Compound & Symmetry & System & Method & Remark & Result & observed \\
\hline
ZnCd$_{4}$SeTe$_{4}$ & Imm2, #44 & - & AM05 & without LO-TO splitting & highest-frequency Γ mode without LO–TO splitting 197 1/cm & - \\
Ga$_{3}$AlNP$_{3}$ & Pmm2, #25 & - & GFN1-xTB (tight binding) & - & softest optical mode frequency at q = 0 (negative if unstable) 76.73 1/cm & - \\
NbFe4Pd & F-43m & - & rev-vdW-DF2 & - & ΔH$_{f}$ -0.16 eV/atom & - \\
YIn$_{3}$ & I4/mmm, #139 & - & DFT (LDA) & - & cell volume per atom 23.3 Å^3/atom & YIn3 (Pm-3m): volume = 24.33 Å³/atom (diffraction) \\
TaRuAl & Cmcm, #63 & - & DFT-PBEsol & - & ΔH$_{f}$ -0.39 eV/atom & - \\
Zn6S3Se2Te & P3m1 & +1.5% biaxial strain in the (0001) plane, other dimensions held & Stillinger-Weber (force field) & - & E$_{strain}$ 7.111 meV/atom; ⟨σ$_{∥}$⟩ (tension positive) 3.273 GPa & - \\
Ba2SrMn2O8 & R-3m & -1.5% biaxial strain in the (0001) plane & DFT-HSE06 & without LO-TO splitting & highest-frequency Γ mode without LO–TO splitting 895 1/cm & - \\
Ti3Au & Cmcm & - & r²SCAN+SOC & - & cell volume per atom 16.8 Å^3/atom & Ti3Au (Pm-3m): volume = 17.83 Å³/atom (diffraction) \\
ZrSi$_{2}$C$_{3}$ & Pmm2, #25 & - & DFT-r2SCAN & - & cell volume per atom 12.2 Å^3/atom & - \\
C54 TiGe$_{2}$ & - & - & CHGNet 0.3.0 (machine-learned potential) & - & cell volume per atom 16.2 Å^3/atom & volume = 15.97 Å³/atom (diffraction) \\
AgPd & I4$_{1}$/amd, #141 & - & DFT-PBEsol & - & ρ$_{ab}$ (phonon-limited, 300 K) 2.518 uOhm cm; ρ$_{c}$ (phonon-limited, 300 K) 3.695 uOhm cm; electron-phonon coupling constant λ 0.053; electron mean free path (EMFP) at 300 K 65.80 nm & - \\
CaAgSb & P6$_{3}$mc, #186 & - & DFT-PBEsol & - & arithmetic mean of the Voigt and Reuss shear moduli 32.41 GPa; E$_{Hill}$ 82.10 GPa; elastic stiffness c11 113.7 GPa; elastic stiffness c12 59.99 GPa; elastic stiffness c13 29.77 GPa; elastic stiffness c33 80.26 GPa & - \\